First-principles data

HSE03 gives a two-dimensional structure of Sn$_3$PtS$_2$Se$_6$ a calculated band gap of 1.49 eV. PBE+D4 predicts that a neutral Hg-on-S antisite (site 1 of 6) in Cd2HgS3 (space group P3m1) (36-atom cell, from the pure elements) (remark: doubtful: it includes the strain energy of another functional's geometry) has an energy of formation of 1.98 eV. PET-OMat-S (machine-learned potential) gives a neutral Hf vacancy in HfZrTiN3 (space group P3m1) (24-atom cell, from the pure elements) an energy of formation of 2.84 eV. r²SCAN+rVV10 gives the monoclinic AgGaSeTe(010) surface (space group Cm, monoclinic) (4.0-Å-thick slab) an ionization potential of 4.41 eV. GGA-PBEsol gives the monoclinic Ba$_2$LaNbO$_6$(010) surface (space group C2/m, monoclinic) (12.3-Å-thick slab) an ionization potential of 4.71 eV. r²SCAN+rVV10 gives tetragonal Fe$_2$AsI (space group P4mm, tetragonal) a density of states within about 0.4 eV of the Fermi energy of 0.569 states/eV per atom, a spin polarisation in the vicinity of the Fermi level of -10.98 % and a maximum local spin moment of 2.728 μ_B. GGA-PBE predicts that the cubic AuIn$_2$(110) surface (space group Fm$\bar{3}$m, cubic) (11.5-Å-thick slab) has a workfunction of 4.12 eV. GGA-PBEsol gives tetragonal PtNiAl$_2$ (space group I4/mmm, tetragonal) a V/N of 13.2 A^3/atom. r²SCAN+D4 gives the hexagonal LiZn$_3$(0001) surface (space group P6$_3$/mmc, hexagonal) (8.6-Å-thick slab) (remark: doubtful: it includes the strain energy of another functional's geometry) a specific surface energy of 1.00 J m⁻². PET-OMAD-S+D3(BJ) (machine-learned potential) gives monoclinic HfSSe (space group C2/m, monoclinic) a V/N of 21.6 A^3/atom. GGA-PBEsol predicts that a neutral Mg vacancy in MgO (space group P42/mnm) (32-atom cell) has a mean outward NN displacement Δr around the defect of 0.234 Å and a maximum atomic displacement in the host lattice of 0.328 Å. PBE+D3(BJ) predicts that a sheet of MoSSe (space group P63mc) (1 layer) has a calculated band gap of 1.66 eV. Experiment gives MoSSe (Janus 1H monolayer, P3m1) an optical gap of 1.75 eV (monolayer, 77 K, photoluminescence). LAK predicts that Cd at the Al position in orthorhombic ZrAlB$_4$ (space group Pmmm, orthorhombic) (+1% biaxial strain in the (001) plane ({10-10} of the parent hexagonal lattice), 25% Cd doping) has a density of states within about 0.4 eV of the Fermi energy of 0.152 states/eV per atom. GGA-PBEsol predicts that the orthorhombic CaHfPt$_2$(010) surface (space group Amm2, orthorhombic) (6.8-Å-thick slab) has a workfunction of 2.91 eV. optB88-vdW predicts that rhombohedral GaSc$_2$InO$_6$ (space group R3, rhombohedral) has a V/N of 11.8 A^3/atom. optB88-vdW predicts that Hf3TiSi8 (space group C222) has a density of states within about 0.4 eV of the Fermi energy of 0.331 states/eV per atom. r²SCAN+rVV10 gives rhombohedral BiRuO$_3$ (space group R3c, rhombohedral) a density of states within about 0.4 eV of the Fermi energy of 0.660 states/eV per atom. LDA gives monoclinic ZrSnS$_4$ (space group C2/m, monoclinic) (remark: doubtful: it includes the strain energy of another functional's geometry) a formation energy per atom of -1.02 eV/atom. GGA-PBEsol predicts that the neutral Al vacancy (site 5 of 6) in trigonal Al$_6$P$_5$As (space group P3m1, trigonal) (36 atoms/cell) has a mean outward NN displacement Δr around the defect of -0.120 Å and a maximum atomic displacement in the host lattice of 0.175 Å. MACE-MPA-0 (machine-learned potential) gives S at the N position (next to 2 Nb and 4 Ta) in tetragonal Nb$_2$TaCN$_2$ (space group I4mm, tetragonal) (1 of 10 replaced) a substitution energy E$_{sub}$ of 1.10 eV. GGA-PBEsol gives In at the Hf position (site 2 of 2) in orthorhombic Hf$_3$ZrO$_8$ (space group Pmm2, orthorhombic) (1 of 6 replaced) (remark: doubtful: the moment doesn't fit the electron count, so bands are partly filled on this k-mesh) a total spin moment per cell of 0.845 μ_B and a maximum local spin moment of 0.114 μ_B. r²SCAN predicts that the rhombohedral SnGeSeTe(11$\bar{2}$0) surface (space group R3m, rhombohedral) (8.4-Å-thick slab) has an average nearest-neighbour interatomic distance of 2.692 Å, a distance between the top and bottom atomic planes of the slab of 6.330 Å and a minimum distance between any two atoms of 2.630 Å. GGA-PBE predicts that the hexagonal TaNbC$_2$(11$\bar{2}$0) surface (space group P$\bar{6}$m2, hexagonal) (4.6-Å-thick slab) has a workfunction of 3.93 eV. optB88-vdW gives the hexagonal TaN(10$\bar{1}$0) surface (space group P$\bar{6}$2m, hexagonal) (10.5-Å-thick slab) a workfunction of 3.64 eV. Experiment gives TaN (phase not stated) a work function of 4.3 eV (film, approximate, gate metal).